Computed values

We ran HSE06 on BiTiNbO6 in Pna21 and found that its volume per atom is 12.3 Å3/atom.

When In32P31N in P-43m is calculated with r2SCAN+rVV10, the volume per atom is 25.1 Å3/atom.

When V6MnGe in Pmna is calculated with r2SCAN, the volume per atom is 13.1 Å3/atom.

When A15 Nb3Rh is calculated with r2SCAN, the volume per atom is 17.1 Å3/atom. In experiments on it, the volume is 16.73 Å³/atom (diffraction).

We ran r2SCAN on Ga4GeSb2Te in I-42m and found that its volume per atom is 27.7 Å3/atom.

When Ba3SrO4 in Pm-3m is calculated with HSE06, the volume per atom is 20.2 Å3/atom.

When La6Ir3Ag in P2_1/m is calculated with r2SCAN, the volume per atom is 30.3 Å3/atom.

When LaNbN2 in R-3m is calculated with r2SCAN, the volume per atom is 13.5 Å3/atom.

We ran r2SCAN+rVV10 on ordered ZnTe0.2Se0.8 in I-4m2 and found that its volume per atom is 23.6 Å3/atom.

When CeRu2B in Pnma is calculated with r2SCAN, the volume per atom is 15.2 Å3/atom.

We ran r2SCAN on Ag3PSe4 in Pmn2_1 and found that its volume per atom is 24.4 Å3/atom.

When Ni9Pt2Sb in P-3m1 is calculated with r2SCAN, the volume per atom is 12.1 Å3/atom.